* Nb4CAs3 in Pmmm: GGA-PBEsol density of states within about 0.2 eV of the Fermi level 0.760 states/eV per atom
* FePt2Ni in Pmmm: GGA-PBE volume 13.7 Å³ per atom
* monoclinic hafnium(IV) oxide in P21/c: GGA-PBE computed smallest direct gap 4.032 eV [measured: smallest direct gap 5.61 eV (monoclinic, powder, 300 K, diffuse reflectance)]
* tetragonal rutile vanadium(IV) oxide, spins alternating (001) planes: GGA-PBE density of states within about 0.4 eV of the Fermi level 0.804 states/eV per atom, energy relative to the ferromagnetic start 84.13 meV per V atom
* VZn3 in Pm-3m: GGA-PBE volume 13.9 Å³ per atom [measured: volume 14.24 Å³/atom (diffraction)]
* magnesium titanium trioxide in R-3c, at 12 GPa: rigid-ion Morse (force field) volume 9.8 Å³ per atom [measured: MgTiO3 (R-3) at ambient pressure: volume 10.26 Å³/atom (diffraction)]
* SiNbN2 in P3m1: MACE-MPA-0 (machine-learned potential) elastic constant C44 88.92 GPa, Poisson's ratio (Hill average) 0.308, longitudinal speed of sound in a polycrystal 8.194 km/s, transverse speed of sound in a polycrystal 4.313 km/s, elastic Debye temperature 639.4 K
* Sr3Nb2S7 in C2/m: PET-OMat-S (machine-learned potential) shear modulus (Hill average) 26.31 GPa, Young's modulus (Hill average) 70.24 GPa, Poisson's ratio (Hill average) 0.335, longitudinal speed of sound in a polycrystal 5.228 km/s, transverse speed of sound in a polycrystal 2.607 km/s, elastic Debye temperature 301.6 K
* EuScAl8 in C2/m, -0.75% uniaxial strain along [010]: DFT-LDA net moment 0.68 μB per atom
* CdMgS2 in P3m1: GGA-PBEsol density 3.518 g/cm³, mean distance to the nearest neighbour 2.474 Å, lattice constant a 4.070 Å, lattice constant c 13.22 Å, mean distance from the Mg site to its 4 nearest neighbours 2.461 Å
* LaCu2Ge2 in I4/mmm: LAK (remark: doubtful: it includes the strain energy of another functional's geometry) energy of formation -0.55 eV per atom
* Pb2SeTe in P4mm, +1% uniaxial strain along [001]: r²SCAN (remark: without LO-TO splitting) top optical phonon 110 cm⁻¹
* ScInN2 in R-3m: GGA-PBE (remark: doubtful) mean electron mass 0.21 electron masses
* RuFe2Ni in P4/mmm, at 5 GPa: GGA-PBE net moment 1.36 μB per atom
* fluorite-type PtAl2 in Fm-3m, -2% biaxial strain in the (001) plane: PET-OMAD-S (machine-learned potential) energy relative to the unstrained cell 6.540 meV/atom, mean in-plane stress, positive in tension -2.839 GPa
* SrNi2As2 in I4/mmm: GGA-PBE density of states within about 0.2 eV of the Fermi level 0.646 states/eV per atom
* Nd6Ni13Al4 in Im-3m: GGA-PBE lattice constant a 9.153 Å
* GeSi3O8 in P-4: HSE06@PBE computed smallest direct gap 7.108 eV
* Al4TeSe2S, sheet: HSE (remark: doubtful) electron affinity 3.73 eV
* K2TaNbO6 in P4/mmm, at 2 GPa: rev-vdW-DF2 (remark: doubtful) mean electron mass 0.39 electron masses
* Mn2PtPd in Pmmm, +3.6% uniaxial strain along [100], other dimensions held: PET-OMat-S (machine-learned potential) (remark: doubtful: it relaxed to a cell whose proportions differ from the given one's by over 8%) energy relative to the unstrained cell 10.26 meV/atom, uniaxial stress, positive in tension 5.761 GPa
* KNa2AgO2 in I4mm: GGA-PBE energy of formation -1.06 eV per atom
* Al4Sb3P in Amm2, Ima2 order: GGA-PBEsol volume 26.9 Å³ per atom
* dinickel germanide in P63/mmc, +1% biaxial strain in the (0001) plane: BLYP density of states within about 0.2 eV of the Fermi level 0.682 states/eV per atom, energy relative to the unstrained cell 2.148 meV/atom, mean in-plane stress, positive in tension 2.781 GPa